Task: estimate the MS2 result for rock-salt yttrium monosulfide in Fm-3m, no. 225.
Answer: bulk modulus 101 GPa
In the lab, it shows a bulk modulus of 96.95 GPa.

Task: estimate the vdW-DF-cx result for Be3Al2Si6O18 beryl.
Answer: bulk modulus 173 GPa
Experiment gives it a bulk modulus of 181 GPa (beryl, 298 K, adiabatic, Voigt-Reuss-Hill average).

Q: What does PBEsol, Reuss's bound at 300 K, on the crystal relaxed again in that give for ReB4 in P63/mmc?
A: The bulk modulus is 302 GPa.

Q: What does vdW-DF3-opt2 give for lithium oxide in Fm-3m, no. 225?
A: The bulk modulus is 84 GPa.
In the lab, it shows a bulk modulus of 90 GPa (anti-fluorite).

Task: estimate the PBE0 result for NaCl-type barium oxide.
Answer: bulk modulus 76 GPa
Experiment gives it a bulk modulus of 70.7 GPa (298 K, adiabatic).

Task: estimate the rVV10 result for diamond-cubic germanium in Fd-3m, no. 227.
Answer: bulk modulus 56 GPa
As measured, Ge (Fd-3m) has a bulk modulus of 75 GPa (4-coordinated).

Task: estimate the vdW-DF-cx result for CoBr2 in P-3m1.
Answer: bulk modulus 23 GPa
In experiments on it, the bulk modulus is 24.9 GPa.

Q: What does LAK give for eitelite Na2MgC2O6?
A: The bulk modulus is 88 GPa.
Experimentally, it has a bulk modulus of 68.6 GPa (single crystal, synchrotron single-crystal XRD in a diamond-anvil cell).

Task: estimate the PET-MAD, Reuss's bound at 300 K, on a structure that the potential relaxed and DFT didn't result for boron carbide in Cm, no. 8.
Answer: bulk modulus 214 GPa
Measurements on B4C (rhombohedral boron carbide, R-3m) find a bulk modulus of 233.3 GPa (ceramic, 300 K, resonant ultrasound spectroscopy).

Q: What does vdW-DF-cx give for Cr3Si-type trimolybdenum silicide?
A: The bulk modulus is 265 GPa.

Q: What does vdW-DF-cx give for platinum diarsenide in Pa-3, no. 205?
A: The bulk modulus is 151 GPa.
In the lab, it shows a bulk modulus of 220 GPa (high-pressure equation of state).

Task: estimate the revPBE+D3 result for terbium tetraboride in P4/mbm, no. 127.
Answer: bulk modulus 188 GPa
Experiment gives TbB4 (P4/mbm) a bulk modulus of 176.1 GPa (powder, 295 K, diamond-cell XRD to 10 GPa).

Q: What does DFT-LDA give for cubic Laves phase yttrium dialuminide?
A: The bulk modulus is 89 GPa.
Experiment gives YAl2 (Fd-3m) a bulk modulus of 80 GPa.

Task: estimate the r2SCAN+D4 result for rock-salt lithium chloride.
Answer: bulk modulus 36 GPa
Experimentally, it has a bulk modulus of 29.8 GPa (rocksalt, 293 K).

Q: What does revPBE+D3 give for Sn4Ni3 in C2/m, no. 12 (remark: D3 may have made this false)?
A: The bulk modulus is 112 GPa.

Q: What does vdW-DF-cx give for B2 thallium bromide?
A: The bulk modulus is 26 GPa.
In the lab, TlBr (Pm-3m) shows a bulk modulus of 22.25 GPa (CsCl type, single crystal, 298 K, adiabatic, ultrasonic pulse).

Task: estimate the PET-OMat, Reuss's bound at 300 K, on a structure that the potential relaxed and DFT didn't result for orthorhombic calcium zirconate in Pnma, no. 62.
Answer: bulk modulus 142 GPa
In experiments on it, the bulk modulus is 154 GPa.

Q: What does GGA-PBE give for monoclinic zirconia in P21/c, no. 14?
A: The bulk modulus is 187 GPa.
Experiment gives ZrO2 (P21/c) a bulk modulus of 210 GPa (ZrO2 type, 7-coordinated).

Q: What does PET-MAD, Reuss's bound at 300 K, on a structure that the potential relaxed and DFT didn't give for cadmium orthosilicate in Fddd, no. 70?
A: The bulk modulus is 116 GPa.
As measured, it has a bulk modulus of 119.2 GPa (single crystal, 298 K, single-crystal X-ray diffraction in a diamond-anvil cell to 9.51 GPa).

Task: estimate the BEEF-vdW result for CoSb3 in Im-3.
Answer: bulk modulus 77 GPa
In experiments on it, the bulk modulus is 84 GPa (skutterudite).

Task: estimate the rev-vdW-DF2 result for zirconium tin carbide MAX phase in P63/mmc, no. 194.
Answer: bulk modulus 135 GPa

Q: What does SCAN give for LiCAF (LiCAF)?
A: The bulk modulus is 81 GPa.

Task: estimate the rVV10 result for hexagonal La2O3 in P-3m1.
Answer: bulk modulus 116 GPa
In the lab, La2O3 (P-3m1) shows a bulk modulus of 113 GPa (powder, high-pressure equation of state).

Q: What does revPBE+D3 give for A15 V3Ge in Pm-3n?
A: The bulk modulus is 210 GPa.
When it is measured, the bulk modulus is 168 GPa.